We ran HSE06 on O8P2RbTa (space group C2/m) (uniaxial strain ε = +1% along [001]) and found that its maximum first-shell bond length around tantalum is 1.965 Å.

Measurements on unstrained NiPt (disordered, Fm-3m) find a saturation moment per atom of 0.25 μB (disordered, vibrating sample magnetometer). We ran r2SCAN on NiPt (space group P2/m) (uniaxial strain ε = +2% along [001]) and found that its magnetic moment is 0.57 μB/atom.

We ran B1WC on Bi2SSb2Te5 (space group P2/m) and found that its calculated band gap is 0.63 eV.

When CdZn2S3 (space group P3m1) is calculated with PBEsol, the elastic stiffness c33 is 132.0 GPa, the elastic stiffness c44 is 21.96 GPa, the ν (Hill average) is 0.334, the polycrystalline longitudinal elastic wave velocity v_l is 4.868 km/s, the isotropic aggregate V_S is 2.429 km/s and the Θ_D (elastic) is 294.0 K.

We ran r2SCAN on TiMnAu4Zn2 (space group P4/mmm) and found that its volume is 16.2 Å3/atom.

We ran SevenNet-l3i5 (machine-learned potential) on Ga3Rh2RuSc3 (space group P-62m) and found that its bulk modulus B_0 is 134 GPa.

When C8H20AsLiO4 (space group C2/c) (pressurized to 9 GPa) is calculated with r2SCAN+D3(BJ), the maximum first-shell bond length around carbon is 1.097 Å and the ΔV/V_0 is -27.52 %.

When AlGaS2Se (space group Cmc21) (+0.8% biaxial strain parallel to (010)) is calculated with HSE06+D3, the maximum first-shell bond length around gallium is 2.379 Å and the out-of-plane strain ε_⊥ for the (010) orientation is -0.607 %.

Experimentally, unstrained Cr3C2 (Pnma) has a volume of 8.98 Å³/atom (diffraction). We ran r2SCAN on Cr3C2 (space group Cmcm) (+2.4% uniaxial strain along [010]) and found that its volume is 8.9 Å3/atom.

When TiMoTaC3 (space group C2/c) is calculated with MS-PBEl (remark: doubtful: it includes the strain energy of another functional's geometry), the E_form is -0.48 eV/atom.

When As3SbSe6 (space group P21/m) is calculated with r2SCAN+D3(BJ), the calculated band gap is 0.63 eV.

When Ag5BrCo2S4 (space group Imm2) is calculated with PBEsol, the volume is 17.9 Å3/atom.

When Co6BSnPb (space group P42/mmc) is calculated with PBEsol, the ρ is 10.78 g/cc, the nearest-neighbor distance averaged over all atoms is 2.109 Å, the a is 5.322 Å and the lattice parameter c is 7.512 Å.

We ran mBJ on Ta2O5 (space group Pbam) (+1% uniaxial strain along [100]) and found that its conduction-band effective mass is 0.83 mₑ.

We ran PBEsol on Co5Ir (space group P-62m) and found that its volume is 11.0 Å3/atom.

When AgCa2S4Sc (space group P2/m) (uniaxial strain ε = -1.2% along [100]) is calculated with r2SCAN (remark: doubtful), the conduction-band effective mass is 0.62 mₑ.

When Co7Cu2Ni (space group P3m1) (pressurized to 20 GPa) is calculated with r2SCAN, the DOS within ~0.2 eV of E_F is 0.587 states/eV per atom, the degree of spin polarisation around E_F is -56.88 % and the largest local spin magnetic moment μ_spin is 1.726 μ_B.

When Cs3KRb2O6 (space group Imm2) (+2.4% biaxial strain in the (001) plane) is calculated with HSE06, the calculated band gap is 3.06 eV.

We ran PBEsol on Fe6InSb (space group P4/mmm) (+1.2% biaxial strain parallel to (001)) and found that its out-of-plane strain ε_⊥ for the (001) orientation is -1.654 %.

We ran SevenNet-0 (machine-learned potential) on YSc2Al2N5 (space group R3m) (-2% biaxial strain in the (0001) plane) and found that its E_strained − E_unstrained is 12.37 meV/atom and its ⟨σ_∥⟩ (tension positive) is -9.343 GPa.

We ran r2SCAN on Cd3MgSe3Te (space group Pmm2) (+1% biaxial strain parallel to (001)) and found that its E_strained − E_unstrained is 1.482 meV/atom and its ⟨σ_∥⟩ (tension positive) is 1.151 GPa.

We ran PBEsol on Al2As3Ga2Sb (space group P3m1) and found that its min. optical phonon freq. at Γ (imag. as negative) is 40.00 cm-1.

We ran MACE-MPA-0 (machine-learned potential) on Cu2La2S5 (space group P42/m) and found that its E_form is -1.25 eV/atom.

We ran HSE06+D3 on CaPS3 (space group R-3) and found that its calculated min. direct gap is 3.962 eV.

When Cu4TiYZr6 (space group I4mm) is calculated with HSE06, the DOS within ~0.4 eV of E_F is 0.473 states/eV per atom.

We ran WC on Hf4AuHgC2 (space group P-6m2) (remark: doubtful: it includes the strain energy of another functional's geometry) and found that its E_form is -0.79 eV/atom.

We ran PBEsol on C2CuN3 (space group Pnma) (pressurized to 12 GPa) and found that its volume is 9.5 Å3/atom.

We ran r2SCAN on BrCl5Cs2Ni (space group I4mm) (biaxially strained by +2.4% in the (001) plane, cell otherwise fixed) (remark: doubtful) and found that its hole effective mass (harmonic mean over directions) is 1.868 mₑ.

We ran r2SCAN on HfO3Sr (space group Cmcm) (+2% strain along [100], no Poisson relaxation) and found that its conduction-band effective mass is 0.55 mₑ.

When Ba2CuFeO4 (space group C2/m) (pressurized to 4.5 GPa) is calculated with HISS, the calculated min. direct gap is 3.616 eV and the largest local spin magnetic moment μ_spin is 2.633 μ_B.

In the lab, unstrained HgSe (F-43m) shows a band gap of 0.0 eV (zero-gap material). We ran evGW@r2SCAN on cinnabar-type HgSe (space group P3221) (shear strain of +2.4% between the [11-20] and [1-100] directions) and found that its calculated band gap is 1.69 eV.

We ran HSE06 on AlCu2InO4 (space group R-3m) and found that its E_form is -1.59 eV/atom.